DFT results

Ag2O3 [Fdd2], -2% biaxial strain in the (100) plane by HSE => calculated band gap 1.7 eV
W2B [I4/mcm], +5.4% shear strain between [001] and [100] by r²SCAN => calculated band gap 0.0 eV [expt.: unstrained W2B (I4/mcm): band gap 0 eV (a metal, no gap)]
Zr3Te2Se [R32] by M06-SX => calculated band gap 0.0 eV
Cd5Zn2Se3Te4 [R3m] by rMS-RPBEl => calculated band gap 0.5 eV